First-principles data

hexagonal Na₃Bi [#194], (0001) slab, 14.4 Å thick layer; LDA; surface energy σ 0.3 J/m2
TaWMoSi6 [Cm]; PBEsol; density of states within about 0.4 eV of the Fermi energy 0.228 states/eV per atom
SnGe₂SeTe₂ [#156]; r²SCAN; electron effective mass 0.23 m_0
HfTaCrN₃ [#44], (010) slab, 4.4 Å thick layer; PBEsol; density of states within about 0.2 eV of the Fermi energy 0.326 states/eV per atom; spin polarisation in the vicinity of the Fermi level -30.45 %; highest spin magnetic moment among all atomic sites 2.274 Bohr magnetons
Ga₂Al₂N₃As [#156], point defect Ga_Al⁰ (4-fold site), 32-site supercell; PBEsol; density of states within about 0.4 eV of the Fermi energy 0.167 states/eV per atom
Mg₃P₂ [#224], (111) slab, 13.9 Å thick layer; r²SCAN; theoretical VBM–CBM gap 1.7 eV [measured: bulk Mg3P2 (Ia-3): band gap 1.6 eV (approximate value)]
CsAuO [#139], point defect F_O, dopant: F, 25%; HSE06@PBE (remark: doubtful); theoretical largest gap near E_F 1.138 eV
TaIrO₄ [#31], point defect Ti_Ta, substituted fraction x = 1/4; r²SCAN; density of states within about 0.4 eV of the Fermi energy 0.305 states/eV per atom
ilmenite (TiFeO₃); r²SCAN; density of states within about 0.4 eV of the Fermi energy 0.324 states/eV per atom; spin polarisation in the vicinity of the Fermi level -95.60 %; highest spin magnetic moment among all atomic sites 3.494 Bohr magnetons [measured: ordered moment 4 μB (for Fe, approximate, neutron diffraction)]
BAl₃As₄ [#38]; PBEsol; lattice parameter a 3.842 angstrom; unit-cell edge length b 7.754 angstrom; lattice constant c 11.01 angstrom
Li3As [P6/mmm], Hg substituting for Li (2-fold site), 1 in 24; PBE; lattice parameter a 4.537 angstrom; lattice constant c 4.926 angstrom; average distance from the dopant site to its 2 nearest neighbors 2.725 angstrom; relative change in volume per atom -0.025 %
rock-salt TaC [Fm-3m], N substituting for C, 1 in 16; PBEsol; lattice parameter a 4.437 angstrom; average distance from the dopant site to its 6 nearest neighbors 2.277 angstrom; relative change in volume per atom -0.185 %
orthorhombic Sb₂Se₃, 2D form, 2-layer stack; optB88-vdW; VBM depth below vacuum 5.2 eV [measured: Sb2Se3 (orthorhombic, Pbnm setting, Pnma): ionisation energy 5.13 eV ((100) face, XPS valence band edge and secondary electron cut-off)]
Ga₂AlInO₆ [#146]; PBEsol; electron effective mass 0.25 m_0
NiBrI [R3m], Te substituting for I, 1 in 8; PBE+D3(BJ); lattice parameter a 3.754 angstrom; lattice constant c 18.25 angstrom; average distance from the dopant site to its 3 nearest neighbors 2.586 angstrom; relative change in volume per atom -1.701 %
Al₃InO₆ [#146], point defect Alᵢ⁰, 40-site supercell; r²SCAN (remark: doubtful); total spin moment m_s of the cell 0.334 Bohr magnetons; highest spin magnetic moment among all atomic sites 0.037 Bohr magnetons
Cd₂SSe [#160], (112̄0) slab, 8.4 Å thick layer; rev-vdW-DF2; conduction band minimum below the vacuum level 4.5 eV
GeSi₂ [#156], point defect As_Si (next to 4 Si), substituted fraction x = 1/16; HSE06; theoretical largest gap near E_F 0.472 eV; theoretical highest occupied to lowest unoccupied eigenvalue gap 0.000 eV
CdO [Fm-3m], (001) surface, 4.7 Å film; PBEsol (remark: doubtful); density of states within about 0.2 eV of the Fermi energy 0.074 states/eV per atom
TiNbCo₄ [#216], substitutional vanadium on the Nb site, substituted fraction x = 1/4; PBE; density of states within about 0.4 eV of the Fermi energy 1.553 states/eV per atom; spin polarisation in the vicinity of the Fermi level -6.11 %; highest spin magnetic moment among all atomic sites 0.828 Bohr magnetons
GeSn2N4 [P21/m]; HSEsol; theoretical VBM–CBM gap 1.8 eV
TaNb3S8 [P2/m], neutral Nb vacancy (site 3 of 3), 24-atom cell, from the pure elements; PET-OMAD-S (machine-learned potential) (remark: doubtful: it includes the strain energy of another functional's geometry); E_f 5.0 eV
InAlPSb [R3m], (11-20) surface, 8.6 Å film; PW91; conduction band minimum below the vacuum level 3.8 eV
HfO2 [P42/nmc], (100) surface, 7.2 Å film; HSE06@PBE; theoretical direct band gap 5.646 eV [measured: bulk HfO2 (monoclinic, P21/c): smallest direct gap 5.61 eV (powder, 300 K, diffuse reflectance)]
SnSi₉Ge₂ [#42]; r²SCAN; calculated Vickers hardness (empirical relation) 6.978 GPa; speed of sound (longitudinal, polycrystalline) 6.682 km/s; shear sound speed (polycrystalline) 3.836 km/s; Debye temperature derived from elastic moduli 447.6 K
SbTaS₂Se₂ [#187]; PBE+D3(BJ); C33 48.21 GPa; C44 5.27 GPa
Fe₄Ni [#69]; PET-OMat-S (machine-learned potential) (remark: without LO-TO splitting); top zone-centre optical mode 295 1/cm
Ga2SeS, neutral Ga-on-Se antisite in a sheet, 36-atom cell; PBE (remark: doubtful); vacuum work function 5.1 eV
NbWS4 [Cm]; optB88-vdW; ΔH_f -1.1 eV atom⁻¹
Zn₅S₂Se₂Te [#44], (100) slab, 4.0 Å thick layer; PBE; theoretical direct band gap 2.332 eV
C [#166], 2D form, 5-layer stack; rev-vdW-DF2; vacuum work function 4.4 eV [measured: C (bilayer graphene, P63/mmc): work function 4.37 eV (few layers, film, 2 layers, 300 K, scanning Kelvin probe microscopy with gold-calibrated tip)]
TiSnSe₄ [#164], point defect Sn_Ti⁰, 24-atom supercell, elemental reference states; LDA; E_f 2.8 eV